First-principles data

## tetragonal PdCuAu6 [P4/mmm]
r²SCAN results
shear modulus: 26.2 GPa
Young's modulus: 74.6 GPa
Poisson ratio: 0.42
density: 17 g/cm³
hydrostatic bulk modulus: 158 GPa
universal anisotropy index: 0.97

## orthorhombic BiGa2OF7 [Imm2]
r²SCAN results
electron effective mass: 0.94 m_e

## Cs6InP3 [P21/m]
r2SCAN+rVV10 results
band centre from the valence band top (filled shells, P 3p): -0.71 eV

## ZrAs2Te [Pm]
HSE06 results
theoretical band gap: 0.23 eV

## trigonal Mn4Fe2Ga3 [P-3m1]
r²SCAN results
shear modulus: 45.3 GPa
Young's modulus: 118 GPa
Poisson ratio: 0.30
density: 7.34 g/cm³
hydrostatic bulk modulus: 96.3 GPa
universal anisotropy index: 7.7

## Ca3Ga2Ge2 [Immm]
r²SCAN results
elastic constant (C44): 27.7 GPa
elastic constant (C55): 41.7 GPa
elastic constant (C66): 39.5 GPa

## monoclinic ZnCoO3 [C2/c]
r2SCAN+U results
largest spin moment within a sphere: 0.85 μB

## orthorhombic Cs3HgCl5 [Pnma]
r2SCAN+rVV10 results
electron mass (along b): 0.64 m_e
electron mass (along a): 0.86 m_e
electron mass (along c): 1.1 m_e

## RhS2O6F2 [P-1]
r2SCAN+rVV10 results
shear modulus: 15.1 GPa
Young's modulus: 37.7 GPa
Poisson ratio: 0.24
density: 3.43 g/cm³
hydrostatic bulk modulus: 22.9 GPa
universal anisotropy index: 2.2

## tetragonal Au8Zn5Ga [I-4]
r²SCAN results
permittivity at 633 nm (ε1): -26
permittivity at 633 nm (ε2): 11

## trigonal HoFeTeO6 [P-31c]
r2SCAN+U results
formation energy: -2.21 eV/atom

## monoclinic (H3O)Ag(HSO4)2 [P21/c]
r2SCAN+rVV10 shifted to the HSE06 gap results
onset of direct absorption at 1 per μm: 6.58 eV
theoretical onset above band gap: 0.98 eV
onset of direct absorption at 10 per μm: 8.65 eV
direct absorption at 589 nm: 0.00 per μm
efficiency of an ideal solar cell 0.5 μm thick by direct absorption: 0.0 %

## tetragonal CaPdSn3 [I4mm]
r²SCAN results
plasma frequency: 4.04 eV
rms Fermi velocity: 7.57 ×10⁵ m/s
resistivity times mean free path: 24.6 ×10⁻¹⁶ Ω m²
lowest plasma frequency: 3.61 eV
highest plasma frequency: 4.24 eV
resistivity times mean free path along best axis: 23.2 ×10⁻¹⁶ Ω m²

## monoclinic KSr2PuBr8 [P2/m]
r2SCAN+U results
formation energy: -2.18 eV/atom

## Sr2SnSi [Amm2]
r²SCAN results
electrons per atom (filled shells, Sn 5s): 1.6
band centre from the Fermi level (filled shells, Sn 5s): -7.63 eV
electrons per atom (filled shells, Sn 5p): 3.6
band centre from the Fermi level (filled shells, Sn 5p): -2.38 eV
electrons per atom (filled shells, Si 3p): 3.6
band centre from the Fermi level (filled shells, Si 3p): -2.26 eV

## Mg5Pt6Zn [Immm]
r²SCAN results
interband ε2 (0.5 eV): 39
interband ε2 (0.75 eV): 22
interband ε2 (1 eV): 19
interband ε2 (1.25 eV): 18
interband ε2 (1.5 eV): 18
interband ε2 (2 eV): 14

## tetragonal CaLaCu2O5 [P4/mmm]
HSE06 results
theoretical band gap: 0.63 eV

## monoclinic HfZr2TaN4 [P2/m]
r²SCAN results
elastic constant (C11): 489 GPa
elastic constant (C12): 165 GPa
elastic constant (C13): 210 GPa
elastic constant (C22): 490 GPa
elastic constant (C23): 208 GPa
elastic constant (C33): 440 GPa

## orthorhombic Tl2YNpO8 [Cmmm]
r²SCAN results
distance to the next valence band: 0.25 eV

## ScMgPt [Pnma]
r²SCAN results
permittivity at 633 nm (ε1): -7.7
permittivity at 633 nm (ε2): 17

## monoclinic Zn2TiO4 [C2/m]
r²SCAN results
bulk modulus: 81 GPa
experimental value: Zn2TiO4 (alloy, Fd-3m): bulk modulus = 162 GPa (synchrotron XRD in a diamond-anvil cell)

## monoclinic NaRhF4 [P21/c]
r²SCAN results
distance to the next valence band: 0.00 eV

## triclinic Sb5(PO4)6 [P1], 121Sb Mössbauer spectrum
r²SCAN results
mean isomer shift against InSb: -2.37 mm/s

## orthorhombic SrPtGa2 [Cmcm]
r²SCAN results
interband ε2 (3 eV): 8.9
interband ε2 (5 eV): 5.5